Simulation summary

Crystal	Space group	System	measured	Method	Remark	Computed minimum direct band gap [eV]
sodium yttrium bromide (Na3YBr6)	Fm-3m, #225	at 6 GPa	-	PBEsol	-	3.068
cesium hexafluorosilicate (Cs2SiF6)	Fm-3m, #225	at 2.5 GPa	-	HSE06@PBE	-	10.01
InGaP2	P-4m2	-	Ga0.5In0.5P (alloy, F-43m): band gap = 1.92 eV (298 K, totally disordered alloy, near 1:1 Ga:In)	PBE	-	0.803
Cu2O	Pn-3m	-	band gap = 2.17 eV (300 K, direct)	GW (G₀W₀@PBE)	-	0.934
YAgSTe	Pmm2, #25	(001) in-plane biaxial strain of +2%	-	GW (G₀W₀@PBEsol)	-	1.365
ordered Ge0.25Si0.75O2	C2, #5	-	-	PBEsol	-	4.599
In2GaAlO6	P-6m2	+0.8% uniaxial strain along [0001]	-	PBEsol+D3(BJ)	-	1.741
Zn2TeSe	P-4m2	-	ZnSe0.5Te0.5 (alloy, F-43m): band gap = 2.3 eV	HSE06@PBE	-	1.695
InGaAl2O6	R3, #146	-	-	mBJ	-	5.218
cubic cesium lead bromide	Pm-3m, #221	+3% shear, axes [110] and [001]	-	HSE06@PBE	-	1.939
Hf2ZrTiS8	Pmm2, #25	at 4.5 GPa	-	HSEsol	-	1.224
α-lithium nitride	-	-	-	r2SCAN	-	1.693
ordered Ga0.875Al0.125As	Cm, #8	(100) in-plane biaxial strain of +1%	-	HSE06@PBE	-	0.745
In4TeSeS2	-	atomically thin sheet, +2% in-plane uniaxial strain perpendicular to the shortest lattice vector, other dimensions fixed	-	r2SCAN	-	1.697
AlGaO3	R32, #155	-	AlGaO3 (alloy, R-3c): band gap = 6.45 eV (film, XPS energy-loss onset)	GW (G₀W₀@PBE)	-	6.027
ordered RbCl0.8I0.2	P4/mmm, #123	-	-	GW (G₀W₀@PBEsol)	-	6.202
Si2GeO6	C222, #21	(100) in-plane biaxial strain of +3%	-	LAK	-	4.721
Sr2ZrSnO6	I4/m, #87	uniaxial strain ∥ [001]: +0.8%	-	LDA	-	4.002
PbGeO4	Cmmm, #65	using the TiGeO4 cell parameters	-	PBE	-	0.789
Li7Cu2N3	R-3m, #166	-	-	PBE+D3	doubtful: the gap is so narrow that the bands may be crossed or inverted	0.604
InSc2AlN4	P-4m2, #115	(001) in-plane biaxial strain of +0.75%	-	r2SCAN0	-	3.966
cadmium telluride (CdTe)	-	(001) in-plane biaxial strain of -3%	unstrained CdTe (F-43m): band gap = 1.45 eV (298 K)	WC	-	0.580
B1 scandium nitride	-	-	smallest direct gap = 2.1 eV (rock-salt)	HSE06	-	2.018
Hf3ZrO8	P-4m2	+2.4% biaxial strain in the (001) plane, other dimensions held	-	MS2	-	4.351